First-principles data

Within PET-OMat-S (machine-learned potential), MgZn6O7 (#160) is found to have a V/N of 12.4 Å³/atom.

KNaLiAsS4 (#82) was studied in PET-MAD-S 1.6 (machine-learned potential), where its V/N equals 23.9 Å³/atom.

Within GFN1-xTB (tight binding), ordered Sn0.5Ge0.5 (#166) (pressure: 2 GPa) is found to have a V/N of 27.7 Å³/atom.

Within r2SCAN, W2AuPd3 (#25) is found to have a V/N of 15.2 Å³/atom.

Al3GaP2N2 (I4/mmm) was studied in HSE06, where its V/N equals 12.6 Å³/atom.

Within PBEsol, NbW (#65) is found to have a V/N of 16.4 Å³/atom.

C2H2O4 (P21/c) (at 3 GPa) was studied in r2SCAN+D3(BJ), where its V/N equals 8.2 Å³/atom. In the lab, C2H2O4 (P21/c) at ambient pressure shows a volume of 9.70 Å³/atom (228 K, diffraction).

Within r2SCAN, GeSb2Se2Te2 (#166) (-2% (10-10) biaxial strain) is found to have a V/N of 26.8 Å³/atom.

ordered Mg0.5Zn0.5O (#59) (-1.5% (100) biaxial strain) was studied in PET-OMat-S (machine-learned potential), where its V/N equals 9.7 Å³/atom.

CuCoZnGa (#216) was studied in PBEsol, where its V/N equals 12.0 Å³/atom.

CsRbAsBr5 (#44) was studied in r2SCAN+D3(BJ), where its V/N equals 37.3 Å³/atom.

Within EAM (force field), TiTaW4 (Cmmm) is found to have a V/N of 16.4 Å³/atom.

Within HSE06, ordered Ba0.5Sr0.5SO4 (#148) (pressure: 15 GPa) is found to have a V/N of 12.1 Å³/atom.

ordered LuW0.5Mo0.5 (#99) was studied in LDA, where its V/N equals 20.0 Å³/atom.

Within GAM, ordered Zn0.25Cd0.5Hg0.25Se (#8) is found to have a V/N of 30.1 Å³/atom.

Within PBEsol, AgB (#166) is found to have a V/N of 11.9 Å³/atom.